| Formula | Symmetry | Case | measured | Functional | Volume [Å³ per atom] |
|---|---|---|---|---|---|
| Pb2NbZrO6 | P4/mmm | -4.5% biaxial strain in the (001) plane | - | PBE | 13.4 |
| In2AlSb3 | Imm2 | - | - | MACE-MPA-0 (machine-learned potential) | 33.8 |
| Hf2Mo3C5 | R-3m | +2% biaxial strain in the (0001) plane | - | PBEsol | 11.0 |
| Cd2ZnS3 | P3m1 | - | - | PBE | 24.1 |
| Sn2ScTaO6 | P4/mmm | - | - | PBE | 13.6 |
| K5Cd2As3 | I4/mmm | - | - | LDA | 27.9 |
| Sc3InAl2N6 | Cm | biaxially strained by -0.75% in the (001) plane | - | PBEsol | 10.3 |
| In3PAsSb | Imm2 | biaxially strained by +0.75% in the (001) plane | - | AM05 | 29.7 |
| Sn2Ge3 | R-3m | biaxially strained by +1.6% in the (0001) plane | - | PBE | 29.5 |
| B2 TiRu | - | biaxially strained by -0.8% in the (001) plane | unstrained TiRu (Pm-3m): volume = 14.42 Å³/atom (diffraction) | PET-OMAD-S (machine-learned potential) | 13.9 |
| Sn2NTe | Pmm2 | - | - | SevenNet-l3i5 (machine-learned potential) | 22.7 |
| HfTiO2S2 | Cmmm | under an applied pressure of 4 GPa | - | PBE | 15.2 |